Simulation summary

## AuAlS2 (P42/m)
PBEsol+D3(BJ) results
calculated smallest valence-to-conduction band gap at the same k-point: 3.251 eV

## Sn2ZrS3Se3 (P3m1, No. 156)
r2SCAN+D3(BJ) results
conduction-band effective mass: 0.55 m_e

## K2RbCsBr4 (P2/m, No. 10)
DFT (r2SCAN) results
volume: 40.5 A^3/atom

## ZrHf3Y4P4 (C2/m, No. 12)
DFT (PBEsol) results
formation energy: -1.10 eV per atom

## Ni2CoFe (P4/mmm, No. 123), +2% biaxial strain in the (001) plane
hybrid DFT (HSE06) results
calculated band gap: 0.00 eV

## Ir2Si (P-62m, No. 189)
DFT (LDA) results
remark: doubtful: it includes the strain energy of another functional's geometry
formation energy: -0.30 eV per atom

## ReWTeSe3 (Pmn21, No. 31)
r2SCAN+rVV10 results
density of states within about 0.4 eV of the Fermi energy: 0.386 states/eV per atom
highest Γ-point phonon frequency of the simulation cell: 272.4 cm⁻¹

## MoCo (Pmma)
HSEsol results
remark: without LO-TO splitting
top zone-centre optical mode: 272 cm⁻¹

## BeMgSi2As4 (I-4, No. 82)
DFT (LDA) results
direction-averaged hole mass mh (harmonic mean): 0.252 m_e

## Mo2WS2Se4 (Cm, No. 8)
GFN1-xTB (tight binding) results
remark: without LO-TO splitting
top zone-centre optical mode: 379 cm⁻¹

## Ni4LuGe (F-43m, No. 216)
PET-OMat-S (machine-learned potential) results
lowest Γ-point phonon frequency excluding acoustic modes (imaginary reported as negative): -32.77 cm⁻¹

## CuCa (Pm-3m, No. 221)
BEEF-vdW results
remark: without LO-TO splitting
top zone-centre optical mode: 149 cm⁻¹

## GaPt2Sc (I4/mmm, No. 139)
DFT (PBEsol) results
lowest Γ-point phonon frequency excluding acoustic modes (imaginary reported as negative): 86.42 cm⁻¹
phonon-limited in-plane resistivity ρab at 300 K: 47.94 micro-ohm cm
300 K lattice-scattering resistivity along c: 23.41 micro-ohm cm
λ: 0.190
conduction-electron mean free path at 300 K: 13.27 nm

## LaKSe2 (P63/mmc, No. 194)
SevenNet-0 (machine-learned potential) results
lowest Γ-point phonon frequency excluding acoustic modes (imaginary reported as negative): 27.96 cm⁻¹

## Ta3Si (Pm-3m)
DFT (PBEsol) results
density of states within about 0.2 eV of the Fermi energy: 0.969 states/eV per atom
average electron speed at the Fermi level: 3.118 10⁵ m/s
orientationally averaged unscreened plasma frequency: 4.973 eV
ρ × λ (directional average): 8.380 10⁻¹⁶ Ω m²

## Zn2Cu3Sb (P-3m1, No. 164)
OFR2 results
calculated band gap: 0.00 eV

## Sc3Cd3As3SeS2 (Cm, No. 8)
PET-OMat-S (machine-learned potential) results
formation energy: -0.79 eV per atom

## ScBaLiSb2 (I-4m2, No. 119)
r2SCAN0 results
calculated band gap: 1.49 eV

## TaCa2CsO5 (Immm, No. 71)
DFT (r2SCAN) results
formation energy: -3.00 eV per atom

## Al4NP2Sb (P3m1), on the lattice of Ga4NP2Sb
DFT (r2SCAN) results
remark: without LO-TO splitting
top zone-centre optical mode: 716 cm⁻¹

## ZnAgSH (R-3m, No. 166), on the lattice of NaZnSH
DFT (PBEsol) results
remark: without LO-TO splitting
top zone-centre optical mode: 1348 cm⁻¹

## CdPbSe2 (R3m, No. 160)
vdW-DF2 results
conduction-band effective mass: 0.20 m_e

## indium metal (I4/mmm, No. 139)
mBEEF results
volume: 25.9 A^3/atom
lab value: volume = 25.49 Å³/atom (diffraction)

## Al2RuHf (F-43m, No. 216)
MGGAC results
conduction-band effective mass: 0.33 m_e